Simulation summary

| Formula | Space group | Case | Method | Remark | Result | observed |
|---|---|---|---|---|---|---|
| Si4GeC3 | No. 215 | - | LAK | - | mean density of states in a window of roughly ±0.4 eV centred on EF 0.131 states/eV per atom | - |
| Al4N3As | No. 166 | - | GGA-PBEsol | - | lowest zone-center optical phonon frequency (negative if imaginary) -114.0 cm^-1 | - |
| LuK2RbBr6 | No. 146 | - | GGA-PBEsol | - | E_form -1.92 eV atom⁻¹ | - |
| FeGaLa2O6 | No. 148 | - | HSE | not the ground state | calculated band-gap energy 3.41 eV | - |
| CaCdAl4 | F-43m | - | DFT-LDA | - | mean density of states in a window of roughly ±0.2 eV centred on EF 0.489 states/eV per atom | - |
| Cu5Pd | No. 189 | in the PdZn5 lattice | r²SCAN | - | ρ(300 K) 5.1 μΩ-cm | - |
| YAgFr2Br2Cl4 | No. 139 | - | PET-MAD-S 1.6 (machine-learned potential) | - | E_form -2.07 eV atom⁻¹ | - |
| RuYPO | No. 129 | - | r²SCAN | - | E_form -2.25 eV atom⁻¹ | - |
| BaNiCuSi | P-6m2 | - | rev-vdW-DF2 | - | calculated band-gap energy 0.00 eV | - |
| scheelite WCaO4 | - | - | r²SCAN | - | static dielectric constant ε0 10.3 | static permittivity = 10 (ceramic, microwave frequency) |
| LiCuHfBr6 | R3 | - | SCAN | doubtful: it includes the strain energy of another functional's geometry | E_form -1.45 eV atom⁻¹ | - |
| Si5C | No. 156 | at 6 GPa | MACE-MPA-0 (machine-learned potential) | - | volume per atom 15.9 Å³/atom | - |
| Mg4Rh3Cu | R-3m | - | HSEsol | - | mean density of states in a window of roughly ±0.2 eV centred on EF 0.221 states/eV per atom | - |
| SrCsCO3F | No. 187 | - | SevenNet-l3i5 (machine-learned potential) | - | incompressibility 43 GPa | - |
| D022 Ni3V | - | uniaxial [001] strain of +1.6% | DFT-LDA | - | calculated band-gap energy 0.00 eV | - |
| Ga2S2Te | No. 9 | uniaxial [100] strain of -3% | r2SCAN+SOC | - | calculated minimum direct energy gap 2.103 eV | - |
| As2Se3 | P-3m1 | +0.8% biaxial strain in the (0001) plane | HSE06+D3 | - | lattice constant a 3.765 Å; unit-cell edge length c 9.545 Å; density 5.479 g/cm^3; average nearest-neighbor distance 2.639 Å; minimum first-shell distance around Se 2.604 Å; distance from selenium to the furthest atom in its first coordination sphere 2.781 Å | unstrained As2Se3 (amorphous): density = 4.65 g/cm³ |
| VZnN2 | No. 166 | in the MgVN2 lattice | TM | - | calculated band-gap energy 0.00 eV | - |
| Na2KPO3S | No. 8 | - | r2SCAN+D3(BJ) | doubtful | hole eff. mass (directional harmonic avg.) 3.764 m₀ | - |
| half-Heusler CoMnTe | - | uniaxial [111] strain of +3% | PET-OMat-S (machine-learned potential) | - | strain energy 5.580 meV atom⁻¹; uniaxial stress (tension positive) 3.620 GPa | - |
| Ra2LaMoO6 | Fm-3m | - | PET-MAD-S 1.6 (machine-learned potential) | - | lowest zone-center optical phonon frequency (negative if imaginary) -26.96 cm^-1 | - |
| AuNi4Lu | No. 216 | - | r²SCAN | - | lowest zone-center optical phonon frequency (negative if imaginary) 109.5 cm^-1 | - |
| Mo2SiP | No. 31 | - | r²SCAN | - | calculated band-gap energy 0.00 eV | - |
| Ti2N | No. 63 | - | OFR2 | doubtful: it includes the strain energy of another functional's geometry | E_form -1.46 eV atom⁻¹ | Ti2N (P42/mnm): formation enthalpy = -397.4 kJ/mol (handbook value quoted as experimental) |